Calculated properties

At the PBE level, V3Fe3B (Fd-3m) shows a magnetic moment per atom of 0.5 μ_B/atom.
According to SevenNet-l3i5 (machine-learned potential), rock-salt RbI (at 1.5 GPa) has a V/N of 47 Å^3/atom. Experiment gives RbI (Fm-3m) at ambient pressure a volume of 49.47 Å³/atom (diffraction).